First-principles data

* BiNbO4 [I41/a]: r²SCAN hole effective mass m_h* harmonically averaged over directions 1.263 m₀
* Ag1 Na1 Se4 Y2 [P2/m], under 3 GPa: HSE theoretical direct band gap 2.780 eV
* Al2 Mg1 O6 Zn2 [R3m]: HSE theoretical direct band gap 4.062 eV
* La2PtCuGe2 [P-6m2]: HISS+SOC theoretical bandgap energy 0.0 eV
* Au1 Cl2 H1 Na4 [P2/m]: HSE theoretical bandgap energy 2.7 eV
* Pt9Al2In [P-3m1]: r²SCAN elastic constant C33 378.9 GPa, elastic constant C44 75.99 GPa, Voigt-Reuss-Hill Poisson ratio ν_VRH 0.340, speed of sound (longitudinal, polycrystalline) 4.481 km s⁻¹, isotropic aggregate V_S 2.205 km s⁻¹, Debye temperature (elastic) 297.5 K
* Ga3PAs2 [I-4m2], -1.2% biaxial strain in the (001) plane: r²SCAN perpendicular strain ε_⊥ along the (001) normal 1.024 %
* B1 Ga1 P1 Sb1 [I2_12_12_1]: r²SCAN average electron effective mass 0.28 m₀
* zinc-blende BP, shear strain of +3% between the [110] and [001] directions: HSE (remark: without LO-TO splitting) ω_max(Γ) 859 1/cm; vs experimental value: unstrained BP (zinc blende, F-43m): highest zone-centre phonon 794 cm⁻¹ (300 K, Raman scattering)
* Mg2 O3 Zn1 [Immm], under 2 GPa: GGA-PBEsol atomic volume 9 A^3/atom
* Be1 Cd1 Te4 Zn2 [Cm]: DD-PBE0 theoretical bandgap energy 2.1 eV
* zinc-blende AlSb, +2% [110] uniaxial strain: rSCAN theoretical direct band gap 1.803 eV; vs experimental value: unstrained AlSb (F-43m): smallest direct gap 2.3 eV
* B1 Pd1 [P4/nmm]: GGA-PBEsol atomic volume 11 A^3/atom
* Al3 N1 P2 [P3m1], under 10 GPa: optB88-vdW atomic volume 16 A^3/atom
* NbVW [P-3m1], +5.4% shear strain between [0001] and [1-100]: HSE electronic density of states near the Fermi level (within about 0.2 eV) 0.806 states/eV per atom, elastic strain energy 6.014 meV atom⁻¹, τ 3.177 GPa
* ordered Zr2Sn0.25Ge0.75 [I4mm]: GGA-PBEsol speed of sound (longitudinal, polycrystalline) 5.033 km s⁻¹, isotropic aggregate V_S 2.583 km s⁻¹, Debye temperature (elastic) 316.2 K
* Ge2 Nb1 Si2 W1 [Cmmm]: r²SCAN atomic volume 15 A^3/atom
* F5 K1 O1 Rb2 Zr1 [I4mm]: SevenNet-l3i5 (machine-learned potential) E_form -3.1 eV per atom
* MnP-type PdSi [Pnma], -2.4% uniaxial strain along [001]: HSE electronic density of states near the Fermi level (within about 0.2 eV) 0.184 states/eV per atom, elastic strain energy 3.627 meV atom⁻¹, uniaxial stress (+ tensile, − compressive) -3.517 GPa
* Au1 Ba1 Sn1 [P-6m2]: r²SCAN (remark: doubtful: it relaxed to a cell whose proportions differ from the given one's by over 8%) softest optical mode frequency at q = 0 (negative if unstable) 63.72 1/cm
* In1 Sb1 Se3 [Cmc2_1], +3% [100] uniaxial strain: Hartree-Fock theoretical bandgap energy 5.3 eV; vs experimental value: unstrained In1 Sb1 Se3 (α, orthorhombic): band gap 1.1 eV
* Ag2 Hg1 Se1 Si1 Te3 [Cm]: HSE (remark: doubtful) hole effective mass m_h* harmonically averaged over directions 0.218 m₀
* Al1 Cu1 S2 [P4_2/m]: r²SCAN frequency of the highest optical mode at Γ in the computed cell 513.3 1/cm
* Mn3FeNi2 [P4/mmm], +3% biaxial strain in the (110) plane, other dimensions held: GGA-PBEsol (remark: without LO-TO splitting) ω_max(Γ) 270 1/cm